Formula & Space group & System & Method & Remark & Mean atomic volume [Å^3/atom] & measured \\
\hline
orthorhombic N2Sc2Zr & Immm, orthorhombic & - & GGA-PBEsol & - & 14 & - \\
tetragonal AuCu2Zn & I4/mmm, tetragonal & - & TM & - & 13 & - \\
tetragonal Pb7Pd5 & I4mm, tetragonal & - & SG4 & - & 23 & - \\
rhombohedral CLu5 & R-3m, rhombohedral & - & HSE06 hybrid DFT & - & 26 & - \\
monoclinic Ca2IrPtZn & Cm, monoclinic & - & optPBE-vdW & - & 21 & - \\
trigonal MoN3NbZr & P-3m1, trigonal & - & r²SCAN+rVV10 & - & 11 & - \\
BeO & P42/mnm & at 5 GPa & r2SCAN meta-GGA & - & 7 & BeO (P42/mnm) at ambient pressure: volume = 6.97 Å³/atom (diffraction) \\
monoclinic GaIn2Si3Sr6 & C2, monoclinic & - & SG4 & - & 30 & - \\
monoclinic Ba3MoSe6 & C2/m, monoclinic & - & PET-OMAD-S (machine-learned potential) & - & 30 & - \\
tetragonal BrILi2 & I-42d, tetragonal & - & GGA-PBEsol & - & 28 & - \\
cubic CrMnNb2 & Fm-3m, cubic & - & DFT-LDA & - & 14 & - \\
face-centered cubic platinum & - & - & N12 & - & 15 & volume = 15.09 Å³/atom (diffraction) \\
rhombohedral Ba2LaO6Ru & R-3, rhombohedral & -1.5% biaxial strain in the (0001) plane & HSE06 hybrid DFT & not the ground state & 15 & unstrained Ba2LaO6Ru (P-1): volume = 15.59 Å³/atom (diffraction) \\
rhombohedral GeS5Sb2Sn & R3m, rhombohedral & - & DFT-LDA & - & 22 & - \\
rhombohedral In5PSb4 & R3m, rhombohedral & +3% biaxial strain in the (0001) plane & r2SCAN meta-GGA & - & 35 & - \\
hexagonal AgAl6Au3Sr2 & P-6m2, hexagonal & - & HSE06 hybrid DFT & - & 20 & - \\
orthorhombic MoNi5 & Cmmm, orthorhombic & - & r²SCAN+rVV10 & - & 11 & - \\
tetragonal Bi2CdCs2Sr & P-4m2, tetragonal & - & PBEsol+D3 & - & 41 & - \\
triclinic Al2ClITe2 & P1, triclinic & - & rVV10 & - & 34 & - \\
Sn3GeSi10 & R3m & - & MACE-MPA-0 (machine-learned potential) & - & 24 & - \\
orthorhombic SrO2 (strontium peroxide) & Immm, orthorhombic & - & DFT-LDA & - & 14 & SrO2 (I4/mmm): volume = 13.76 Å³/atom (diffraction) \\
BiGaO3 & Pcca & - & GGA-PBEsol & - & 14 & - \\
tetragonal Bi2OS2 & P4/nmm, tetragonal & - & DFT-LDA & - & 21 & - \\
cubic Bi2Pd & Pa-3, cubic & - & DFT-LDA & - & 25 & Bi2Pd (I4/mmm): volume = 24.46 Å³/atom (diffraction) \\
tetragonal Al3CuPtRh & I4/mmm, tetragonal & - & r²SCAN+SOC & - & 14 & - \\
AgTlSe & Pnma & - & GGA-PBEsol & - & 23 & volume = 25.11 Å³/atom (diffraction) \\
tetragonal AlZn3 & I4/mmm, tetragonal & - & MS2 & - & 15 & - \\
cubic B3InN4 & P-43m, cubic & - & LAK & - & 8 & - \\
orthorhombic AlTa7 & Cmmm, orthorhombic & - & PET-OMat-S (machine-learned potential) & - & 18 & - \\
tetragonal Al4CuIr & I422, tetragonal & - & DFT-LDA & - & 15 & - \\
rhombohedral As2Ga2In5P5 & R3m, rhombohedral & at 1 GPa & HSE06 hybrid DFT & - & 25 & - \\
orthorhombic FSSc & Pnma, orthorhombic & - & r²SCAN+D3(BJ)+SOC & - & 16 & - \\